PBE+D3 run on Si5C3 (P-43m) finished: atomic volume = 12.6 Å^3/atom
CHGNet 0.3.0 (machine-learned potential) run on MgZn5Se6 (P3m1), +0.8% biaxial strain in the (10-10) plane finished: atomic volume = 24.4 Å^3/atom
SevenNet-0 (machine-learned potential) run on Mn2NiZnAl4 (Pmmm), -3% biaxial strain in the (001) plane finished: atomic volume = 13.2 Å^3/atom
CHGNet 0.3.0 (machine-learned potential) run on KLaSn2O6 (P4/mmm) finished: atomic volume = 13.9 Å^3/atom
PET-OMat-S (machine-learned potential) run on Fe2PdPt3Ni2 (Pmmm) finished: atomic volume = 13.1 Å^3/atom
PBE run on Hf2Ti3N5 (R-3m) finished: atomic volume = 10.5 Å^3/atom
PET-MAD-S 1.6 (machine-learned potential) run on natrite (sodium carbonate) finished: atomic volume = 11.2 Å^3/atom [measured: volume 11.56 Å³/atom (295 K, diffraction)]
PBEsol run on Mg2AsCl (R3m) finished: atomic volume = 25.9 Å^3/atom
PW91 run on KAsO2 (Pbcm), +1% biaxial strain in the (100) plane finished: atomic volume = 19.8 Å^3/atom [measured: unstrained KAsO2 (Pbcm): volume 18.03 Å³/atom (diffraction)]
EAM (force field) run on L12 AgAu3 (Pm-3m), +0.5% biaxial strain in the (001) plane finished: atomic volume = 16.8 Å^3/atom
MACE-MPA-0 (machine-learned potential) run on CuZnO2 (P3m1) finished: atomic volume = 12.1 Å^3/atom
PET-OMat-S (machine-learned potential) run on Zr3CN (R3c), +3.6% biaxial strain in the (0001) plane finished: atomic volume = 15.7 Å^3/atom
PBE+D3(BJ) run on WMoS4 (P-6m2), +1% biaxial strain in the (0001) plane finished: atomic volume = 17.6 Å^3/atom
PBE+D3(BJ) run on VMoSe3S (P3m1) finished: atomic volume = 18.8 Å^3/atom
PW91 run on corundum-type titanium(III) oxide finished: atomic volume = 10.5 Å^3/atom [measured: volume 10.44 Å³/atom (diffraction)]
RPBE run on Cu3V2Sb4 (P63/mmc), -0.75% uniaxial strain along [1-100] finished: atomic volume = 19.7 Å^3/atom